Computed values

Crystal	Space group	Functional	Result	experimental value
TeO2	Ima2	HSE06	electronic permittivity 4.23; refractive index 2.06; birefringence 0.348; reflectance below the gap 0.120; electronic polarisability 6.28 Å³ per formula unit	TeO2 (alpha, tetragonal paratellurite, P41212): electronic permittivity = 5.38 (single crystal, along c, 300 K, FT-IR reflectance); TeO2 (phase not stated): refractive index = 2.279 (linear index); TeO2 (tellurite, Pbca): size of the birefringence = 0.35 (single crystal, at 671 nm)
strontium tin oxide	R-3, rhombohedral	HSE06	electronic permittivity 3.41; refractive index 1.85; birefringence 0.077; reflectance below the gap 0.089; electronic polarisability 7.82 Å³ per formula unit	-
F9PdPt2	C2, monoclinic	HSE06	electronic permittivity 5.95; refractive index 2.44; birefringence 0.290; reflectance below the gap 0.175; electronic polarisability 24.5 Å³ per formula unit	-
BiCa4OP	I4mm, tetragonal	HSE06	electronic permittivity 7.24; refractive index 2.69; birefringence 0.091; reflectance below the gap 0.210; electronic polarisability 27.5 Å³ per formula unit	-
perovskite CrO3Pu	-	r²SCAN+U and HSE06	electronic permittivity 5.39; ionic permittivity 16.0; refractive index 2.32; birefringence 0.052; reflectance below the gap 0.158; electronic polarisability 8.13 Å³ per formula unit	-
Cu2ZnGeTe2S2	Fmm2	HSE06	electronic permittivity 8.94; refractive index 2.99; birefringence 0.158; reflectance below the gap 0.249; electronic polarisability 31.4 Å³ per formula unit	-
CuAuSeS3	P21/m	r²SCAN	electronic permittivity 12.4; ionic permittivity 0.88; refractive index 3.52; birefringence 0.726; reflectance below the gap 0.311; electronic polarisability 23.3 Å³ per formula unit	-
terbium oxysulfide	P-3m1, trigonal	HSE06	electronic permittivity 4.60; refractive index 2.15; birefringence 0.008; reflectance below the gap 0.133; electronic polarisability 10.8 Å³ per formula unit	-
In2Mg2S4Se	P-3m1, trigonal	HSE06	electronic permittivity 5.38; refractive index 2.32; birefringence 0.028; reflectance below the gap 0.158; electronic polarisability 29.2 Å³ per formula unit	-
MoO6Sr2Yb	P21/c, monoclinic	PBEsol+U	electronic permittivity 5.92; ionic permittivity 21.2; refractive index 2.43; birefringence 0.127; reflectance below the gap 0.174; electronic polarisability 19.9 Å³ per formula unit	-
cesium tetrachloroplatinate(II)	P4/mmm, tetragonal	r²SCAN and r²SCAN+rVV10	electronic permittivity 2.63; ionic permittivity 1.84; refractive index 1.62; birefringence 0.092; reflectance below the gap 0.056; electronic polarisability 20.9 Å³ per formula unit	-
RbIn5S8	C2/m	r²SCAN	electronic permittivity 6.18; ionic permittivity 16.5; refractive index 2.49; birefringence 0.100; reflectance below the gap 0.182; electronic polarisability 51.1 Å³ per formula unit	-
NiMn2SnO6	P1	HSE06	electronic permittivity 5.31; refractive index 2.30; birefringence 0.194; reflectance below the gap 0.156; electronic polarisability 15.1 Å³ per formula unit	-
F15InZr3	R-3c, rhombohedral	HSE06	electronic permittivity 2.50; refractive index 1.58; birefringence 0.001; reflectance below the gap 0.051; electronic polarisability 18.8 Å³ per formula unit	-
Al3B4O12Sn	R32, rhombohedral	HSE06	electronic permittivity 3.87; refractive index 1.97; birefringence 0.099; reflectance below the gap 0.106; electronic polarisability 20.9 Å³ per formula unit	-
fluorite-type cobaltous fluoride	-	r²SCAN+U and HSE06	electronic permittivity 2.62; ionic permittivity 5.64; refractive index 1.62; birefringence 0.000; reflectance below the gap 0.056; electronic polarisability 2.59 Å³ per formula unit	CoF2 (P42/mnm): refractive index = 1.52 (at 589 nm, in the basal plane); CoF2 (rutile, P42/mnm): electronic permittivity = 2.25 (single crystal, in the basal plane, 300 K, infrared reflectivity)